Simulation summary

When LuSbBi (space group C2) is calculated with vdW-DF-cx, the average DOS within approximately ±0.4 eV of the Fermi level is 0.374 states/eV per atom.
We ran DFT (PBE) on HInO2 (space group Pmn21) (-3.6% biaxial strain parallel to (001), zero out-of-plane strain) and found that its frequency of the lowest Γ-point optical mode (negative values denote imaginary frequencies) is 98.94 1/cm, its ε∞ (isotropic average) is 4.121 and its direction-averaged n(0) is 2.030.
We ran optB88-vdW on GaInS2 (space group P-6m2) ((0001)-plane biaxial strain: +3%) and found that its theoretical band gap is 0.19 eV.
We ran PET-OMat-S (machine-learned potential) on Li2Cr3TeO8 (space group R-3m) (+2.25% biaxial strain in the (10-10) plane) and found that its elastic strain energy is 7.999 meV/atom and its direction-averaged in-plane stress σip (positive for tension) is 4.933 GPa.
When HgAg2Sr (space group Cmcm) (+3.6% strain along the [001] axis, no transverse cell relaxation) is calculated with DFT (PBE), the average DOS within approximately ±0.2 eV of the Fermi level is 0.415 states/eV per atom and the σ (uniaxial, tension positive) is 1.876 GPa.
When Sn3GeSe4 (space group Pm) ((001)-plane biaxial strain: -0.5%) is calculated with HSE06@PBE, the theoretical minimum direct band gap is 1.374 eV.
We ran DFT (PBE) on AlGa2As3 (space group I-4m2) (remark: doubtful: it includes the strain energy of another functional's geometry) and found that its energy measured from that of the P-4m2 ordering with an unlike-pair fraction of 44% is 0.022 meV/atom.
When AlPtCo2 (space group Pmmm) is calculated with DFT (PBEsol), the a is 2.652 Å, the unit cell dimension b is 3.593 Å, the length of lattice vector c is 5.137 Å, the theoretical density is 11.53 g/cm^3 and the mean nearest-neighbour distance is 2.509 Å.
We ran SevenNet-l3i5 (machine-learned potential) on Ag (space group Cmcm) and found that its total energy with respect to the face-centered cubic phase is 103.1 meV/atom.
We ran DFT (PBEsol) on cubic PbCsF3 (under uniaxial strain of -0.75% in the [001] direction) and found that its theoretical density is 5.975 g/cm^3, its mean nearest-neighbour distance is 2.593 Å, its minimum first-shell distance around Pb is 2.384 Å, its longest Pb–neighbour distance in the first coordination sphere is 2.405 Å and its average lateral strain is 0.140 %. Measurements on unstrained PbCsF3 (Pm-3m) find a density of 6 g/cm³.
When Li6O2ClBr (space group P4/mmm) ((001)-plane biaxial strain: +2%) is calculated with DFT (LDA), the frequency of the lowest Γ-point optical mode (negative values denote imaginary frequencies) is 109.7 1/cm.
We ran DFT (PBE) on a two-dimensional crystal of NbS2 (at the lattice parameters of VS2) and found that its average DOS within approximately ±0.2 eV of the Fermi level is 0.807 states/eV per atom.
We ran DFT (PBEsol) on Cr2NbHf2C5 (space group R3m) (NSP calculation) (remark: doubtful: it includes the strain energy of another functional's geometry) and found that its energy referenced to the state obtained from a ferromagnetic (FM) initial guess is 47.23 meV per Cr atom.
We ran DFT (PBE) on AlIn3Sb3As (space group Pm) (under uniaxial strain of +3.6% in the [010] direction) and found that its elastic strain energy is 6.528 meV/atom and its σ (uniaxial, tension positive) is 1.742 GPa.
When TaSSe (space group P63mc) is calculated with PBE+D3(BJ), the average DOS within approximately ±0.2 eV of the Fermi level is 0.794 states/eV per atom, the Voigt–Reuss–Hill shear modulus is 28.20 GPa, the Young's modulus (Voigt–Reuss–Hill average) is 72.25 GPa, the elastic stiffness coefficient c11 is 180.8 GPa, the elastic stiffness coefficient c12 is 59.45 GPa and the elastic stiffness coefficient c13 is 7.39 GPa.
When Li2AgSb (space group Fm-3m) is calculated with SCAN, the V/N is 17.1 Å^3/atom. In the lab, Li2AgSb (F-43m) shows a volume of 17.83 Å³/atom (diffraction).
When a two-dimensional crystal of MoS2 (biaxial in-plane strain ε = -0.8%) is calculated with PET-OMAD-S (machine-learned potential), the elastic strain energy is 1.821 meV/atom and the mean normal membrane stress (tension positive) is -1.299 N/m.
When cubic Ca3NAs is calculated with DFT (PBEsol), the bulk modulus B0 is 66 GPa.
We ran rigid-ion Morse (force field) on ilmenite-type SnMnO3 (space group R-3) ((0001)-plane biaxial strain: -3%) and found that its V/N is 11.7 Å^3/atom. As measured, unstrained SnMnO3 (R-3) has a volume of 12.02 Å³/atom (diffraction).
When InAlS3 (space group R-3) is calculated with DFT (r2SCAN), the theoretical minimum direct band gap is 2.260 eV.
We ran PET-OMat-S (machine-learned potential) on CrMoGe2S2 (space group P2/m) and found that its V/N is 17.6 Å^3/atom.
We ran PET-OMat-S (machine-learned potential) on Cu3Sn (space group P63/mmc) (-1% biaxial strain in the (0001) plane) and found that its V/N is 14.3 Å^3/atom. Measurements on unstrained Cu3Sn (Cmcm) find a volume of 14.29 Å³/atom (293 K, diffraction).
We ran DFT (LDA) on Ba2H3NO6 (space group P-62m) (on the lattice of Sr2H3NO6) and found that its average electron effective mass is 3.32 m_e.
When W3NbS8 (space group Pmm2) (pressurized to 8 GPa) is calculated with GFN1-xTB (tight binding), the V/N is 15.3 Å^3/atom.
We ran DFT (LDA) on NiGe (space group P213) and found that its average DOS within approximately ±0.2 eV of the Fermi level is 0.448 states/eV per atom.
When t-Te is calculated with DFT (PBE), the bulk modulus B0 is 22 GPa. In the lab, it shows a bulk modulus of 23 GPa (298 K).
We ran DFT (LDA) on diopside (MgCaSi2O6) ((001)-plane biaxial strain: -1%) and found that its V/N is 10.5 Å^3/atom. Experiment gives unstrained MgCaSi2O6 (C2/c) a volume of 10.98 Å³/atom (diffraction).
We ran DFT (PBEsol) on kotulskite (PdTe) (space group P63/mmc) and found that its V/N is 21.0 Å^3/atom. Experiment gives PdTe (P63/mmc) a volume of 21.17 Å³/atom (diffraction).
We ran CHGNet 0.3.0 (machine-learned potential) on ZnGaInO4 (space group R3m) ((0001)-plane biaxial strain: +1%) and found that its V/N is 12.3 Å^3/atom.
We ran rSCAN on HfGe2Si3N8 (space group C2) (-2% biaxial strain in the (001) plane) (remark: doubtful) and found that its harmonic mean of the directional hole effective masses is 1.458 m_e.
When BiAgS2 (space group R-3m) (under uniaxial strain of +3.6% in the [11-20] direction) is calculated with DFT (PBE), the theoretical band gap is 0.18 eV. In the lab, unstrained BiAgS2 (phase not stated) shows an optical gap of 0.9 eV (reflectivity).
We ran WC on CsCl-type CsBr (space group Pm-3m) and found that its ΔEf is -2.13 eV atom⁻¹. When it is measured, the formation enthalpy is -395 kJ/mol (298 K).